First-principles data

Compound; Symmetry; Case; Theory; Remark; Result; measured
low-temperature germanium disulphide; No. 43; -; AM05; it relaxed far from the starting structure; volume 29 Å³ per atom; volume = 24.82 Å³/atom (diffraction)
AlN (aluminium nitride); -; -; revPBE; -; bulk modulus 187 GPa; bulk modulus = 209.5 GPa (wurtzite, derived from measured elastic constants)
Pb4V2O4(Se2O5)(SeO3)4; No. 43; -; optB88-vdW; -; volume 15 Å³ per atom; volume = 15.07 Å³/atom (296 K, diffraction)
orthorhombic perovskite NaOsO3; -; -; PBE0; -; spin moment of Os 1.25 μB; ordered moment = 1 μB (perovskite, for Os)
chalcopyrite silver gallium ditelluride; -; -; PBE+D3; -; "lattice constant a 6.316 Å; lattice constant c 12.108 Å"; a = 6.301, c = 11.96 Å (chalcopyrite, 298 K)
PdPb2; No. 140; -; rev-vdW-DF2; -; "lattice constant a 6.959 Å; lattice constant c 5.886 Å"; a = 6.84, c = 5.82 Å (CuAl2 type (C16))
chalcopyrite silver gallium diselenide; -; geometry optimized with r2SCAN; r²SCAN with independent particles and G0W0's gap; at long wavelengths; "refractive index 2.66; birefringence 0.0386"; refractive index = 2.8 (chalcopyrite), size of the birefringence = 0.033 (at 10600 nm)
half-Heusler ZrNiSn; F-43m; -; r²SCAN+rVV10; -; cohesive energy 5.56 eV per atom; -
spinel CuRh2S4; Fd-3m; -; r²SCANh; -; lattice constant a 9.786 Å; a = 9.72 Å (spinel)
K2SiO3 (potassium metasilicate); No. 14; -; DFT-HSE06; it relaxed far from the starting structure; formation energy -2.4 eV per atom; K2SiO3 (phase not stated): formation enthalpy = -1548.1 kJ/mol (single crystal, 298.15 K, HF solution calorimetry)
calcite-type iron(III) borate; -; -; PBE+D3; D3 may have made this false; "lattice constant a 4.668 Å; lattice constant c 14.602 Å"; a = 4.626, c = 14.493 Å (rhombohedral calcite structure, single crystal)
pyrite-type osmium ditelluride; -; -; LAK; -; formation energy -0.1 eV per atom; -